ScNi2Ga (Fm-3m): calculated and measured properties

### Lattice constant a
| source | value | notes |
|---|---|---|
| GGA-PBEsol | 5.961 Å | calculated |
| r²SCAN | 5.987 Å | calculated |
| experiment | 6.025 Å | - |

### Volume
| source | value | notes |
|---|---|---|
| PET-OMat-S (machine-learned potential) | 13.81 Å³/atom | calculated |
| GGA-PBEsol | 13.22 Å³/atom | calculated |
| GGA-PBE | 13.84 Å³/atom | calculated |
| r2SCAN+rVV10 | 13.28 Å³/atom | calculated |
| PET-OMAD-S (machine-learned potential) | 13.23 Å³/atom | calculated |
| r²SCAN | 13.41 Å³/atom | calculated |
| LDA | 12.76 Å³/atom | calculated |
| experiment | 13.67 Å³/atom | diffraction |